{"formula": "CaLa2Ga3", "sg": "P4/mmm", "xc": "HISS", "average volume per atom [A^3/atom]": 26.1}
{"formula": "SrMgIrGa", "sg": "R3m", "xc": "HSE06", "average volume per atom [A^3/atom]": 23.7}
{"formula": "AlSbO3", "sg": "R3m", "xc": "LAK", "average volume per atom [A^3/atom]": 11.7}
{"formula": "Pb2TeSe6", "sg": "C2/m", "xc": "r²SCAN", "average volume per atom [A^3/atom]": 28.5}
{"formula": "Cd5ZnSe2S2Te2", "sg": "Cm", "xc": "CAM-B3LYP", "average volume per atom [A^3/atom]": 28.8}
{"formula": "Cd3Zn2Se2Te3", "sg": "Imm2", "xc": "PBEsol", "average volume per atom [A^3/atom]": 29.1}
{"formula": "Al6As5Sb", "sg": "P3m1", "xc": "PBEsol", "remark": "doubtful: two programs disagree under PBEsol", "average volume per atom [A^3/atom]": 23.8}
{"formula": "CuAg4In3", "sg": "P-6m2", "xc": "HSE06", "average volume per atom [A^3/atom]": 20.2}
{"formula": "MoPt2", "sg": "Immm", "xc": "r2SCAN+SOC", "average volume per atom [A^3/atom]": 15.1, "experimental value": "volume = 15.06 Å³/atom (diffraction)"}
{"formula": "beta-arsenic telluride", "sg": "R-3m", "xc": "HSE06+D3(BJ)", "average volume per atom [A^3/atom]": 25.9, "experimental value": "As2Te3 (C2/m): volume = 28.45 Å³/atom (diffraction)"}
{"formula": "lead hafnate", "sg": "R3m", "xc": "r2SCAN-L", "average volume per atom [A^3/atom]": 14.3, "experimental value": "PbHfO3 (Pbam): volume = 14.10 Å³/atom (100 K, diffraction)"}
{"formula": "Na5CuSb2", "sg": "R-3m", "xc": "PET-OMat-S+D3(BJ) (machine-learned potential)", "average volume per atom [A^3/atom]": 25.2}